DFT results

FeCo₃ (No. 59), at 7.5 GPa by PBEsol => volume 9.9 Å³ per atom
CuSn₂As₃ (No. 9) by r2SCAN => volume 25.6 Å³ per atom
LiCN (No. 62) by PBEsol => volume 17.4 Å³ per atom [measured: volume = 17.69 Å³/atom (diffraction)]
InAlB₂N₄ (No. 121) by MACE-MPA-0 (machine-learned potential) => volume 9.2 Å³ per atom
AuSbTe₂ (No. 65) by r2SCAN => volume 27.1 Å³ per atom
CsTaAs2O8 (C2/m) by SevenNet-l3i5+D3(BJ) (machine-learned potential) => volume 18.0 Å³ per atom
tetragonal scheelite BiVO₄ (No. 88), uniaxially strained by -2% along [001] by r2SCAN => volume 12.6 Å³ per atom [measured: unstrained BiVO4 (Pbcn): volume = 13.44 Å³/atom (diffraction)]
NaCN (R3m) by r2SCAN => volume 15.5 Å³ per atom